Within r2SCAN, CaRh3GaSn (P-6m2) is found to have an atomic volume of 18.5 Å3/atom.

C16H11BrN2O3 (P-1) was studied in HSE06, where its computed direct band gap equals 2.88 eV and its computed band-gap energy (incl. SOC) equals 2.85 eV.

FeV(PO4)2(OH)2 (P-1) was studied in r2SCAN+U, where its distance between the nearest hydrogen and oxygen atoms equals 0.99 Å, its distance between the nearest phosphorus and oxygen atoms equals 1.51 Å, its distance between the nearest vanadium and oxygen atoms equals 1.80 Å and its distance between the nearest iron and oxygen atoms equals 1.97 Å.

Ag2CuBrCl3 (No. 166) was studied in r2SCAN+U, where its EFG V_zz (Cu) equals 3.27 ×10²¹ V/m², its EFG asymmetry (Cu) equals 0.00, its magnitude of C_Q(Cu) equals 17.4 MHz, its highest NQR transition frequency for Cu equals 8.70 MHz, its EFG V_zz (Br) equals 19.3 ×10²¹ V/m² and its EFG asymmetry (Br) equals 0.00.

Within r2SCAN, NdOs4B4 (P42/n) is found to have an atomic volume of 12.8 Å3/atom. When it is measured, the volume is 12.71 Å³/atom (diffraction).

Within r2SCAN, Cu4Au3Ga4 (P1) is found to have an average Bader volume of Cu of 12.5 Å3, an average Bader volume of Au of 19.9 Å3 and an average Bader volume of Ga of 13.7 Å3.

Within r2SCAN, the Li-Ca-Bi compound Li4CaBi2 (No. 166) is found to have a distance between the nearest lithium and bismuth atoms of 2.76 Å and a distance between the nearest lithium and calcium atoms of 3.37 Å.

LiLuTeS (No. 156) was studied in r2SCAN shifted to the HSE06 gap + SOC, where its n_∞ equals 2.41, its ε_inf equals 5.83, its real part of the complex refractive index at 589 nm equals 2.58, its birefringence in the long-wavelength limit equals 0.192, its birefringence at a wavelength of 589 nm equals 0.273 and its threshold energy for direct absorption of 1 per micrometer equals 3.26 eV.